rhombohedral perovskite cesium germanium iodide by HSEsol -> computed least direct gap 1.03 eV [experimental value: band gap 1.6 eV]
FeB-type YNi (Pnma) by PBE+D3 -> formation energy -0.43 eV/atom